Simulation summary

Compound	Symmetry	Theory	C33 [GPa]	C44 [GPa]	C66 [GPa]	measured
Bi12GeO20	I23	r²SCAN+D4	135	27.2	27.2	C44 = 25.5 GPa (cubic, single crystal)
Mn2BaP2	I4/mmm	PBE0	88.7	22.5	38.9	-
sphalerite (ZnS)	-	DFT-LDA	117	52.1	52.1	C44 = 44.83 GPa (zinc blende)
hexagonal CdS	-	MS2	90.4	14.4	16.0	C33 = 93.8 GPa (hexagonal, single crystal, constant electric field), C44 = 15.04 GPa (hexagonal, single crystal, constant electric field), C66 = 16.3 GPa (wurtzite, single crystal)
C54 TiSi2	Fddd	RPBE	382	69.3	108	-
beta-AgI	-	LAK	38.7	4.7	4.8	C33 = 35.4 GPa (β, single crystal, 298 K, constant electric field), C44 = 3.7 GPa (wurtzite, 298 K), C66 = 3.99 GPa (wurtzite, 298 K)
forsterite (Mg2SiO4)	Pnma	optB86b-vdW	314	78.3	66.0	-
Al2Mn3Si3O12	Ia-3d	LAK	308	94.4	94.4	C44 = 95 GPa (295 K, Brillouin scattering)
filled skutterudite Fe4PrP12	-	vdW-DF-cx	346	117	117	-
jacobsite (Fe2MnO4)	-	BEEF-vdW	190	69.5	69.5	-
rutile MnF2	-	r²SCAN+U	168	29.0	72.3	C33 = 165.3 GPa (295 K, average of earlier room-temperature measurements), C44 = 31.85 GPa (rutile, single crystal, 300 K, ultrasonic velocity), C66 = 67.7 GPa (rutile, single crystal, ultrasonic light diffraction)
half-Heusler PdErSb	-	DFT (PBEsol)	164	54.3	54.3	-